According to DFT (PBEsol), monoclinic Y₂SrTe₄ in P2/m has a bulk modulus B of 33 GPa.
According to MACE-MPA-0 (machine-learned potential), cubic OsCaSrH₆ in F-43m has a bulk modulus B of 60 GPa.
At the PET-OMat-S (machine-learned potential) level, trigonal Rh₃Mn₂As in P-3m1 shows a bulk modulus B of 162 GPa.
At the EAM (force field) level, AuAg in I41/amd (started as I41/amd) shows a bulk modulus B of 139 GPa.
Experimentally, HfGeO4 (I41/a) has a bulk modulus of 242 GPa (high-pressure angle-dispersive powder X-ray diffraction). At the BEEF-vdW level, HfGeO4 in Cmmm shows a bulk modulus B of 203 GPa.
At the DFT (PBEsol) level, NiSe in Cmcm shows a bulk modulus B of 138 GPa.
According to PET-OMat-S (machine-learned potential), Ca8Zn6AlCd in Cmmm has a bulk modulus B of 31 GPa.
At the r2SCAN meta-GGA level, tetragonal Ga₂PtNiZr₈ in P422 shows a bulk modulus B of 122 GPa.